strontium azide (Sr(N3)2) (Fddd, #70); DFT-HSE06; formation energy per atom: -0.09 eV atom⁻¹ [measured: formation enthalpy = 7.2 kJ/mol (298 K)]
PbZr3C2 MAX phase; DFT-r2SCAN; formation energy per atom: -0.90 eV atom⁻¹
Mo8AlCa7O32 (P1, #1); DFT-r2SCAN; formation energy per atom: -2.67 eV atom⁻¹
chalcopyrite silver gallium telluride; DFT-r2SCAN; formation energy per atom: -0.34 eV atom⁻¹ [measured: formation enthalpy = -140.2 kJ/mol]
InScS3 (P3m1, #156); optB86b-vdW; formation energy per atom: -1.28 eV atom⁻¹
Nb3Al (Cmcm); DFT-r2SCAN; formation energy per atom: -0.23 eV atom⁻¹ [measured: Nb3Al (Pm-3n): formation enthalpy = -77 kJ/mol (powder, 298 K, Knudsen effusion vapour pressure)]
TiHf2N3 (P63mc, #186); DFT-r2SCAN; formation energy per atom: -1.88 eV atom⁻¹
HgCuSI (Pna21, #33); DFT-r2SCAN; formation energy per atom: -0.29 eV atom⁻¹
ReSn7Ga16O32 (Cm, #8); DFT-r2SCAN; formation energy per atom: -1.73 eV atom⁻¹
Tb4HgS2 (Cmcm); DFT-r2SCAN; formation energy per atom: -1.53 eV atom⁻¹
TaGe (Cmcm); DFT-r2SCAN; formation energy per atom: -0.06 eV atom⁻¹
SnTb2Te (I41/amd, #141); DFT-r2SCAN; formation energy per atom: -1.29 eV atom⁻¹
GaBe15Si16As32 (I-4, #82); r²SCANh; formation energy per atom: -0.29 eV atom⁻¹
Sn2SrO3 (Pcca, #54); r²SCAN+rVV10; formation energy per atom: -2.00 eV atom⁻¹
BiZnSb (I4/mmm, #139), no spin; r²SCAN+rVV10; formation energy per atom: 0.22 eV atom⁻¹
VNb7Sr16O24N8 (Amm2, #38); DFT-r2SCAN; formation energy per atom: -2.69 eV atom⁻¹
AuYTe2 (P-421m, #113); DFT-r2SCAN; formation energy per atom: -1.03 eV atom⁻¹
Cd(C5H3O2N2)(N3) (P21/c, #14); DFT-r2SCAN; formation energy per atom: -0.14 eV atom⁻¹
Ba2PI (R-3m); DFT-r2SCAN; formation energy per atom: -1.71 eV atom⁻¹
Rh2Mg3Gd4 (P2/m, #10); DFT-r2SCAN; formation energy per atom: -0.44 eV atom⁻¹
aluminum arsenide (AlAs); r²SCAN+rVV10; formation energy per atom: -0.61 eV atom⁻¹ [measured: formation enthalpy = -116.32 kJ/mol (298.15 K)]
SnGaF5 (C2/c, #15); DFT-r2SCAN; formation energy per atom: -2.67 eV atom⁻¹
AlZnTi2 (P4/mmm, #123); DFT-r2SCAN; formation energy per atom: -0.36 eV atom⁻¹
Mo2Ba3O7 (I4/mmm, #139); DFT-r2SCAN; formation energy per atom: -2.69 eV atom⁻¹
Al4SiO8 (C2/m, #12); DFT-r2SCAN; formation energy per atom: -3.19 eV atom⁻¹
InTe2Se (P21/m, #11); rev-vdW-DF2; formation energy per atom: -0.21 eV atom⁻¹
CdCu2GeTe3Se (Cm, #8); HSE06+D3; formation energy per atom: -0.25 eV atom⁻¹
Hf2Pd2In (P4/mbm); DFT-r2SCAN; formation energy per atom: -0.68 eV atom⁻¹
CdBiO3 (R3, #146); DFT-r2SCAN; formation energy per atom: -1.15 eV atom⁻¹
VZn8Cd16Mg7Se32 (P1, #1); r²SCAN+rVV10; formation energy per atom: -0.90 eV atom⁻¹
Cu15Mg8Ge8TaTe32 (I-4, #82); r²SCAN+rVV10; formation energy per atom: -0.27 eV atom⁻¹
SnHgCu2Te2Se2 (C2, #5); HSEsol; formation energy per atom: -0.32 eV atom⁻¹